6H-ZnS (P63mc), S vacancy, site 2b at 1/3 2/3 0.29 by DD-RSH-CAM → transition level above valence band (+2/0) 1.96 eV, transition level below conduction band (+2/0) 2.15 eV, transition level above valence band (0/-1) 3.66 eV, transition level below conduction band (0/-1) 0.45 eV, transition level above valence band (-1/-2) 3.87 eV, transition level below conduction band (-1/-2) 0.24 eV
BaSi6N8 (Imm2), N vacancy, site 4c at 0.22 0 0.54 by r²SCAN with HSE06 band edges → transition level above valence band (+2/+1) 0.15 eV, transition level below conduction band (+2/+1) 4.37 eV, transition level above valence band (+1/0) 3.34 eV, transition level below conduction band (+1/0) 1.17 eV, transition level above valence band (0/-1) 3.75 eV, transition level below conduction band (0/-1) 0.77 eV
MgIr$_2$ (0001) surface (P6$_3$/mmc, #194), terminated by half a layer of Mg, with Ir beneath and, on the other side, terminated by half a layer of Mg, with 3 Ir beneath by r2SCAN meta-GGA → mean surface energy 2.22 J/m², mean tensile surface stress averaged over directions 2.5 N/m
double perovskite Ba$_2$NiOsO$_6$ by r2SCAN meta-GGA → volume 13.0 Å³/atom [measured: Ba2NiOsO6 (P-3m1): volume 13.36 Å³/atom (diffraction)]
Sr6ZnN (C2/m) by r²SCAN+rVV10 → exfoliation energy without relaxing the layer 52.8 meV/Å², layer spacing in the crystal 6.05 Å, shortest contact between layers 4.25 Å
CeRhSi$_3$ (001) surface (I4mm, #107), Ce-terminated, with Si beneath and, on the other side, Rh-terminated, with 2 Si beneath by r2SCAN meta-GGA → mean surface energy 1.70 J/m², mean tensile surface stress averaged over directions 0.8 N/m
Ag$_2$MgSnS$_4$ (110) surface (I$\bar{4}$, #82), terminated by half a layer of AgMg, with S beneath by r2SCAN meta-GGA → tensile surface stress averaged over directions 0.4 N/m
3C-gallium phosphide, O–O complex (O$_\text{P}$–O$_\text{P}$) by HSE06 hybrid DFT (remark: shallow levels aren't counted) → highest stable charge 2 e, lowest stable charge -2 e